Computed values

DFT-r2SCAN run on tetragonal FeNiPt (I4mm, No. 107) finished: atomic volume = 12.8 Å³/atom
revTPSS run on trigonal ordered SnS₁.₅Te₀.₅ (P3m1, No. 156) finished: D(E) averaged from about 0.2 eV below to about 0.2 eV above EF = 0.233 states/eV per atom
DFT-r2SCAN run on rhombohedral AuBa₂ (R3̄m, No. 166) finished: atomic volume = 50.3 Å³/atom
DFT-HSE06 run on tetragonal AlFe₆Ge (P4/mmm, No. 123) (remark: without LO-TO splitting) finished: highest phonon wavenumber at q = 0 (without LO–TO splitting) = 348 cm-1
BLYP run on Tl3In2I5 (C2/m) (remark: doubtful) finished: hole effective mass mh* harmonically averaged over directions = 0.417 mₑ
DFT-PBEsol run on YTiPt (P4/nmm), on the lattice of YScPt finished: calculated VBM–CBM gap = 0.00 eV
mBEEF run on orthorhombic CPbSi₄ (Imm2, No. 44), -3.6% uniaxial strain along [010] finished: D(E) averaged from about 0.2 eV below to about 0.2 eV above EF = 0.237 states/eV per atom, strain energy = 12.37 meV/atom, σ (uniaxial, tension positive) = -5.916 GPa
MACE-MPA-0 (machine-learned potential) run on tetragonal GeLa₄O₄Pb₃ (I4mm, No. 107) finished: atomic volume = 23.4 Å³/atom
PET-OMat-S (machine-learned potential) run on monoclinic Mo₂O₈Zr (C2/c, No. 15), -0.8% uniaxial strain along [010] finished: atomic volume = 13.5 Å³/atom [experiment: unstrained Mo2O8Zr (C2/c): volume 13.00 Å³/atom (diffraction)]
r²SCAN-L run on cubic CaCu₂In (Fm3̄m, No. 225) finished: atomic volume = 18.5 Å³/atom
PET-OMat-S (machine-learned potential) run on tetragonal Na₂PS₄Tl (I4̄2m, No. 121) (remark: without LO-TO splitting) finished: highest phonon wavenumber at q = 0 (without LO–TO splitting) = 511 cm-1
DFT-r2SCAN run on tetragonal ordered Zr₀.₅Hf₀.₅NiGe₂ (P4mm, No. 99) finished: atomic volume = 16.0 Å³/atom
DFT-PBEsol run on AgCuGa2O4 (P-6m2), -2.4% biaxial strain in the (0001) plane finished: atomic volume = 11.0 Å³/atom
MN12-SX run on cubic InNi₂Ta (Fm3̄m, No. 225) finished: D(E) averaged from about 0.2 eV below to about 0.2 eV above EF = 0.324 states/eV per atom, Fermi-surface average of vF = 6.480 10⁵ m/s
DFT-HSE06 run on trigonal Mo₄Nb₃W₂ (P3̄m1, No. 164) (remark: doubtful) finished: D(E) averaged from about 0.2 eV below to about 0.2 eV above EF = 0.419 states/eV per atom
TASK run on cubic BaF₈Pb₃ (Pm3̄m, No. 221) finished: hole effective mass mh* harmonically averaged over directions = 4.316 mₑ
SCAN run on TaAl2Cu (P4/mmm) finished: D(E) averaged from about 0.2 eV below to about 0.2 eV above EF = 0.256 states/eV per atom, Fermi-surface average of vF = 6.676 10⁵ m/s
r²SCANh run on trigonal Al₂NP (P3m1, No. 156), at 5 GPa finished: atomic volume = 14.3 Å³/atom
DFT-PBEsol run on monoclinic AuCuI₄RbTl (C2, No. 5), +1% uniaxial strain along [100], other dimensions held finished: strain energy = 0.285 meV/atom, σ (uniaxial, tension positive) = 0.240 GPa
DFT-r2SCAN run on trigonal ordered ScGa₀.₅Al₁.₅P₃ (P31m, No. 157) finished: electron band mass = 1.33 mₑ
OFR2 run on trigonal Cl₆CsLiSn (P312, No. 149) finished: electron band mass = 1.13 mₑ
WC run on orthorhombic CdO₃Sr₂ (Imm2, No. 44) finished: calculated VBM–CBM gap = 1.51 eV
DFT-r2SCAN run on cubic NiRh₃Si₈ (Pm3̄m, No. 221) finished: atomic volume = 14.4 Å³/atom
optB88-vdW run on CdPSeS2 (C2/m) finished: atomic volume = 23.8 Å³/atom
DFT-HSE06 run on monoclinic ordered Ba₀.₅Sr₀.₅ZnIn (Cm, No. 8) finished: atomic volume = 28.7 Å³/atom
MACE-MPA-0 (machine-learned potential) run on monoclinic Ba₂O₂Te (C2/m, No. 12) finished: atomic volume = 26.5 Å³/atom
DFT-PBEsol run on tetragonal ordered YTiSn₀.₇₅Ge₀.₂₅ (I4mm, No. 107) finished: volumetric mass density = 5.986 g/cm³, nearest-neighbor distance averaged over all atoms = 2.875 Å, unit-cell parameter a = 5.897 Å, cell parameter along the c axis = 15.57 Å, mean bond length between the Sn site and its 9 nearest neighbours = 2.983 Å
DFT-PBEsol run on rhombohedral BiCl₆InRb₂ (R3, No. 146) finished: hole effective mass mh* harmonically averaged over directions = 0.291 mₑ, arithmetic mean of the Voigt and Reuss shear moduli = 5.02 GPa, isotropic Young's modulus in the Voigt–Reuss–Hill (VRH) scheme = 13.67 GPa, second-order elastic constant C11 = 27.02 GPa, second-order elastic constant C12 = 17.11 GPa
DFT-PBEsol run on Li3H2F (P-3m1) finished: calculated lowest direct bandgap = 4.107 eV
PET-OMAD-S (machine-learned potential) run on tetragonal SSiY₂ (P4/mmm, No. 123), on the lattice of Y2SiSe (remark: without LO-TO splitting) finished: highest phonon wavenumber at q = 0 (without LO–TO splitting) = 280 cm-1
SevenNet-0 (machine-learned potential) run on Ta6Zn2GaAl3 (C2) finished: Debye temperature (elastic) = 196.4 K
evGW@r²SCAN run on monoclinic FNaO₄SZn (C2/c, No. 15) finished: calculated lowest direct bandgap = 8.965 eV